hexagonal NbTi2B6 [P6/mmm] by r²SCAN, harmonic -> lowest zone-centre optical mode frequency calculated with r2SCAN (negative if imaginary) 285 cm⁻¹, highest optical phonon frequency at the Gamma point calculated with r2SCAN without LO/TO splitting 916 cm⁻¹, min. cell-doubling phonon freq. (r2SCAN, imaginary as negative) 195 cm⁻¹, largest-magnitude imaginary frequency in the r2SCAN phonon spectrum (shown as negative, 0 if none) 0 cm⁻¹, r²SCAN maximum phonon frequency ω_max 916 cm⁻¹, avg. phonon freq. (DFT, r2SCAN) 531 cm⁻¹
rhombohedral Mo3Sc4 [R-3] by r2SCAN -> magnetic moment 0.00 μB/atom
monoclinic Sn4GaInK2 [P2_1] by strained cells' levels (r²SCAN, without spin-orbit coupling) -> electron deformation potential 2.7 eV
hexagonal Pb2Hg2ThRa [P-6m2] by r2SCAN -> formation energy -0.49 eV/atom
tetragonal Ga7Ni2Co [I4/mmm] by r2SCAN -> magnetic moment 0.00 μB/atom
orthorhombic FeSeS [Pmn2_1] by r²SCAN+rVV10, Reuss's bound at 300 K -> r2SCAN-calculated K_Reuss at 300 K 137.7 GPa
orthorhombic ReWB [Ima2], (121) slab by r2SCAN -> surface energy 3.02 J/m2
tetragonal Ag4Li [I4/m] by r2SCAN -> formation energy -0.10 eV/atom
Zn2TiSnN4 [Pmn21] by r2SCAN -> D_calc 5.77 g/cm^3, energy relative to the most stable decomposition products 14 meV atom⁻¹, cohesive energy 4.30 eV/atom
monoclinic Pt6SbAsTe2 [P2_1/m] by r²SCAN+D4 -> formation energy -0.30 eV/atom
monoclinic Pb2BaSi3O9 [C2/c] by r2SCAN -> mean atomic volume 15.9 Å3/atom
rhombohedral OsKO3 [R-3] by HSE06 -> calculated band gap 2.10 eV
CuNiTe2 [P-3m1] by r2SCAN -> D_calc 8.08 g/cm^3, cohesive energy 3.34 eV/atom, total density of states (TDOS) at E_F 0.564 per eV per atom
rhombohedral GaInO3 [R3c] by r2SCAN -> mean atomic volume 11.0 Å3/atom [expt.: GaInO3 (P63/mmc): volume 11.42 Å³/atom (diffraction)]
tetragonal Os2ReZr6 [I4/mcm] by r²SCAN, with independent particles -> imaginary part of the film's refractive index at 365 nm 2.91, refractive index n of the film at 365 nm 2.86
TiMnGe [P-62m], double counting: fixed, bands: r2scan, kelvin: 600 by r²SCAN+DMFT at 600 K with a fixed double counting -> relative change in ρ at one-tenth of the assumed scattering rate 86 %